| formula | symmetry | system | theory | remark | result | expt. |
|---|---|---|---|---|---|---|
| indium antimonide InSb2 | P-3m1 | - | PET-MAD-S 1.6 (machine-learned potential) | - | volume 29 Å³/atom | - |
| Au2MnGeSe4 | I-42m | - | LDA | - | magnetic moment 0.6 Bohr magnetons per atom | - |
| zinc-blende gallium(III) arsenide | F-43m | +1.2% uniaxial strain along [111] | PET-OMat-S+D3(BJ) (machine-learned potential) | - | volume 23 Å³/atom | unstrained GaAs (F-43m): volume = 22.59 Å³/atom (diffraction) |
| ZrVAg intermetallic | P4/nmm | - | SCAN | doubtful: it includes the strain energy of another functional's geometry | enthalpy of formation 0.0 eV/atom | - |
| Hf3Te2 | I4/mmm | +4.5% uniaxial strain along [100] | r2SCAN+D3(BJ) | - | lowest optical-branch frequency at the BZ center (negative for an imaginary mode) 57.52 cm-1 | - |
| MgV2S5O | Cm | - | r²SCAN | - | computed E_g 1.0 eV | - |
| ScAl3 (scandium trialuminide) | R-3m | - | r²SCAN | - | bulk modulus K 95 GPa | ScAl3 (L12 ordered cubic, Pm-3m): bulk modulus = 91.5 GPa (298 K) |
| Al5P2AsSb2 | R3m | - | r²SCAN | - | volume 24 Å³/atom | - |
| ZnGa2SeSTe2 | P1 | -3% biaxial strain in the (100) plane | r²SCAN | - | static relative permittivity 11 | - |
| HfIrGa5 intermetallic | P4/mmm | - | PBEsol | - | computed E_g 0.0 eV | - |
| CuPt-ordered GaP0.5As0.5 | - | +0.5% biaxial strain in the (0001) plane | MS0 | - | volume 22 Å³/atom | - |
| Cd2HgS2Te | P3m1 | - | r²SCAN | - | density ρ 5.965 g cm⁻³; mean nearest-neighbour distance 2.589 Å; unit cell dimension a 4.325 Å; c-axis lattice parameter 10.61 Å; average nearest-neighbor distance at the 4-coordinate Hg site 2.669 Å | - |
| lead iron niobium oxide Pb2FeNbO6 | Fm-3m | - | HSE06 | not the ground state; doubtful: two programs disagree under PBEsol | volume 13 Å³/atom | - |
| Sn2GePb5 | Cmm2 | - | PBEsol | without LO-TO splitting | highest-frequency Γ mode without LO–TO splitting 185 cm-1 | - |
| Ba2Rh intermetallic | P-3m1 | on the lattice of Ba2Au | HSE06 | - | computed E_g 0.0 eV | - |
| W2N | P63/mmc | +4.5% biaxial strain in the (10-10) plane, other dimensions held | PBEsol | - | computed E_g 0.0 eV | - |
| CaCuMnGe2 | I-4m2 | - | HSE06 | - | magnetic moment 0.8 Bohr magnetons per atom | - |
| Ge2SO3 | P2_1 | - | r²SCAN | - | average ε_∞ 3.364; n_avg (long-wavelength limit, mean over directions) 1.834 | - |
| Cu2CdGeSSe3 | Cm | - | PBEsol | without LO-TO splitting | highest-frequency Γ mode without LO–TO splitting 333 cm-1 | - |
| indium gallium aluminum arsenide In2Ga2AlAs5 | R3m | on the lattice of In2Ga2AlP5 | HSE06 | - | computed E_g 1.3 eV | - |
| InGaAl2P3Sb | Cm | - | LDA | doubtful: it includes the strain energy of another functional's geometry | ΔE_mix vs. Cm In2Al2P3Sb and Cm Ga2Al2P3Sb -5.963 meV per atom | - |
| GeSi5 | I-4m2 | -2.4% uniaxial strain along [001] | r²SCAN | - | computed smallest valence-to-conduction band gap at the same k-point 0.453 eV | - |
| MgS2O6 | R3 | - | SevenNet-0+D3(BJ) (machine-learned potential) | - | volume 14 Å³/atom | - |
| MgTiIrGa | F-43m | +1% uniaxial strain along [111] | SevenNet-l3i5 (machine-learned potential) | - | energy difference ΔE with respect to the unstrained lattice 1.035 meV per atom; tension-positive uniaxial stress 2.194 GPa | - |